Calculated properties

HSEsol predicts that O2Sr (space group Cmcm, orthorhombic) (+2.25% uniaxial strain along [001]) has a calculated band gap of 4.34 eV.
DD-PBE0 gives BeS2Se2Zn3 (space group Cmm2, orthorhombic) (-1% biaxial strain in the (001) plane) a calculated band gap of 3.39 eV.
HSE predicts that AuLaTe2 (space group C2/m, monoclinic) has a calculated band gap of 1.15 eV.
r2SCAN0 predicts that Au2CrInO4 (space group C2/m, monoclinic) (remark: not the ground state; doubtful) has a calculated band gap of 2.21 eV.
HSE predicts that Ca2SnTe3 (space group P-3m1) has a calculated band gap of 1.78 eV.
HSE12s gives SiP (space group P-3m1) a calculated band gap of 0.93 eV. Experiment gives SiP (Cmc21) a band gap of 1.71 eV.
HSE predicts that AlGaInN3 (space group P3m1, trigonal) (-3% biaxial strain in the (11-20) plane, other dimensions held) has a calculated band gap of 2.18 eV.
mBEEF predicts that Cs3Cu2P2Rb (space group Pm, monoclinic) has a calculated band gap of 1.19 eV.